Calculations on the cesium actinium bismuth selenide Cs2AcBiSe4 [P2/m] with r2SCAN+rVV10 yield a theoretical minimum direct energy gap of 2.22 eV and a theoretical fundamental gap including spin–orbit effects of 1.52 eV.

Calculations on Li2Ga7 [Cm] with hybrid DFT (HSE06) yield a theoretical minimum direct energy gap of 0.89 eV and a theoretical fundamental gap including spin–orbit effects of 0.31 eV.

Calculations on the copper palladium oxide CuPdO3 [P-1] with hybrid DFT (HSE06) yield a theoretical minimum direct energy gap of 2.50 eV.

Calculations on Li3MnPdO6 [C2] with hybrid DFT (HSE06) yield a theoretical minimum direct energy gap of 0.27 eV.

With hybrid DFT (HSE06), we obtain for Ba3Ho2Cu2PtO10 [C2/m] (remark: 4f levels left out) a theoretical minimum direct energy gap of 3.51 eV and a theoretical fundamental gap including spin–orbit effects of 3.43 eV.

With r2SCAN+rVV10, we obtain for Y[B(OH)4](SO4)·2H2O [P-1] a theoretical minimum direct energy gap of 6.28 eV.

With hybrid DFT (HSE06), we obtain for Ac2SeF4 [R-3m] a theoretical minimum direct energy gap of 4.74 eV, a theoretical fundamental gap including spin–orbit effects of 4.56 eV and a theoretical lowest direct energy gap with spin–orbit effects of 4.56 eV.

With hybrid DFT (HSE06), we obtain for the scandium plutonium oxide ScPuO3 [Pnma] a theoretical minimum direct energy gap of 2.96 eV.

Calculations on Cs2PuI4Cl2 [C2/m] with hybrid DFT (HSE06) yield a theoretical minimum direct energy gap of 1.60 eV.

Calculations on the zinc manganese oxide Zn3Mn6O16 [P21] with hybrid DFT (HSE06) yield a theoretical minimum direct energy gap of 1.48 eV.

With hybrid DFT (HSE06), we obtain for the gadolinium chromium ruthenium oxide GdCrRuO6 [Cc] a theoretical minimum direct energy gap of 2.22 eV.

With hybrid DFT (HSE06), we obtain for MnV(PO4)2 [P21/m] a theoretical minimum direct energy gap of 1.49 eV.

With hybrid DFT (HSE06), we obtain for NiP3O9 [Pccn] a theoretical minimum direct energy gap of 1.96 eV.

Calculations on Lu(OH)2Br [Pnma] with hybrid DFT (HSE06) yield a theoretical minimum direct energy gap of 5.42 eV, a theoretical fundamental gap including spin–orbit effects of 5.24 eV and a theoretical lowest direct energy gap with spin–orbit effects of 5.24 eV.

Calculations on Ca3WO6 [R-3] with hybrid DFT (HSE06) yield a theoretical minimum direct energy gap of 4.90 eV, a theoretical fundamental gap including spin–orbit effects of 4.83 eV and a theoretical lowest direct energy gap with spin–orbit effects of 4.83 eV. When Ca3WO6 (P21/c) is measured, the band gap is 3.6 eV (powder, diffuse reflectance).

With hybrid DFT (HSE06), we obtain for the samarium nitride SmN [Fm-3m] (remark: 4f levels left out) a theoretical minimum direct energy gap of 0.88 eV. Experimentally, SmN (Fm-3m) has a smallest direct gap of 1.3 eV (film, optical reflection and transmission).

With hybrid DFT (HSE06), we obtain for Ni5FeO4(BO3)2 [Pmc21] a theoretical minimum direct energy gap of 1.40 eV.

Calculations on Lu2Cu(SO4)2(TeO3)2 [P-1] with hybrid DFT (HSE06) yield a theoretical minimum direct energy gap of 4.38 eV and a theoretical fundamental gap including spin–orbit effects of 4.37 eV.

With hybrid DFT (HSE06), we obtain for the strontium fluoride SrF3 [P21/m] a theoretical minimum direct energy gap of 3.97 eV.

Calculations on the nickel palladium fluoride Ni2PdF6 [P42/mnm] with hybrid DFT (HSE06) yield a theoretical minimum direct energy gap of 3.95 eV.

Calculations on the sodium mercury tin chloride Na2HgSnCl6 [R3] with r2SCAN+rVV10 yield a theoretical minimum direct energy gap of 2.29 eV and a theoretical fundamental gap including spin–orbit effects of 1.92 eV.

Calculations on the rubidium strontium rhodium fluoride RbSrRhF6 [Imma] with DFT (r2SCAN) yield a theoretical minimum direct energy gap of 1.51 eV.

With r2SCAN+rVV10, we obtain for the rubidium cerium actinium selenide Rb3Ce2AcSe6 [C2/m] a theoretical minimum direct energy gap of 1.08 eV and a theoretical fundamental gap including spin–orbit effects of 1.02 eV.

With hybrid DFT (HSE06), we obtain for the cesium scandium chloride CsSc2Cl7 [P21/m] a theoretical minimum direct energy gap of 4.81 eV and a theoretical fundamental gap including spin–orbit effects of 4.68 eV.